Computed values

According to optB86b-vdW, HfNbV2O8 (P2) (spins ferromagnetic) has a net magnetic moment of 0.25 μB/atom.
According to PBE+U, Na₂Mn₂F₇ (Imm2, orthorhombic) has a net magnetic moment of 0.82 μB/atom.
According to DFT-PBEsol, Pd2Fe3 (R-3m) has a net magnetic moment of 1.83 μB/atom.
According to DFT (LDA), Fe₂PtPd₂Ni₃ (Pmm2, orthorhombic) (on the lattice of Fe2CoPd2Ni3) has a net magnetic moment of 1.11 μB/atom.
As measured, unstrained Y2Mn2O7 (Fd-3m) has a saturation moment per atom of 0.4818 μB (powder, 5 K, magnetization versus field). At the DFT-PBEsol level, pyrochlore Y₂Mn₂O₇ (+0.75% biaxial strain in the (001) plane) shows a net magnetic moment of 0.55 μB/atom.
According to rSCAN, ordered Ba₀.₅Sr₀.₅RuO₃ (Fm3̄m, cubic) has a net magnetic moment of 0.41 μB/atom.
According to DFT-PBE, Y₃FeAu₄Cd (R3̄, rhombohedral) has a net magnetic moment of 0.34 μB/atom.
At the PBE+U level, CsLiCrO₃ (Cmcm, orthorhombic) shows a net magnetic moment of 0.00 μB/atom.
At the rSCAN level, AgInV₂O₆ (P4/mmm, tetragonal) (remark: doubtful) shows a net magnetic moment of 0.14 μB/atom.
At the DFT-PBE level, Co₂Cu (P3̄m1, trigonal) shows a net magnetic moment of 1.05 μB/atom.
At the DFT-r2SCAN level, MnFeNi₂ (I4̄m2, tetragonal) (+3.6% biaxial strain in the (001) plane) (remark: not the ground state) shows a net magnetic moment of 1.93 μB/atom.
At the DFT-PBE level, Ti₈NiCu₃ (P4/mmm, tetragonal) shows a net magnetic moment of 0.00 μB/atom.
According to DFT-PBE, Sc₂Mn₃Si (P6₃/mmc, hexagonal) has a net magnetic moment of 0.00 μB/atom.
At the B3LYP level, Pb2FeNbO6 (Pmm2) (spins ferromagnetic) (remark: doubtful: the run may have ended in a false, metastable or unconverged electronic or spin state) shows a net magnetic moment of 0.43 μB/atom.
According to PBE+U, HgFe₂As₄O₁₄ (P1̄, triclinic) has a net magnetic moment of 0.00 μB/atom.
According to PBE+U, Gd₂Ru₃Rh₂B₄ (Pbam, orthorhombic) has a net magnetic moment of 1.27 μB/atom.